Calculated properties

crystal, symmetry, theory, volume [Å³/atom], experiment
Cd2As2Te5, "C2, no. 5", DFT (r2SCAN), 38.3, -
delafossite copper scandium oxide, "R-3m, no. 166", DFT (r2SCAN), 12.7, volume 12.75 Å³/atom (diffraction)
magnesium aluminate spinel, -, DFT (r2SCAN), 9.4, volume 9.87 Å³/atom (diffraction)
Sr2CaTeO6, "Fm-3m, no. 225", r²SCANh, 13.9, Sr2CaTeO6 (P21/c): volume 13.91 Å³/atom (diffraction)
Mn2SnCl6, Pnnm, r²SCAN+U, 25.2, -
CoNbO4, "C2/m, no. 12", DFT (r2SCAN), 11.7, volume 11.76 Å³/atom (diffraction)
Se2S3Cl2, "C2, no. 5", r²SCAN+D4, 27.4, -
scrutinyite-type tin dioxide, -, DFT (PBE), 12.3, SnO2 (P42/mnm): volume 11.91 Å³/atom (diffraction)
Li2SiS3, "Cc, no. 9", DFT (PBEsol), 19.1, -
Y4Cu3Al5, "Amm2, no. 38", DFT (r2SCAN), 18.8, -
rock-salt thorium monoselenide, -, DFT (r2SCAN), 26.2, volume 25.19 Å³/atom (diffraction)
ordered Zr2.5Ti0.5O, "C2, no. 5", DFT (r2SCAN), 17.3, -
ordered MnTe0.75S0.25, "R3m, no. 160", DFT (PBE), 28.3, -
Co2ZnGa4Ge, "C2/m, no. 12", DFT (r2SCAN), 15.2, -
Li3Mn2Cr3S8, "P-3m1, no. 164", r²SCAN+rVV10, 15.8, -
AcTh2O4N, R3m, DFT (r2SCAN), 16.3, -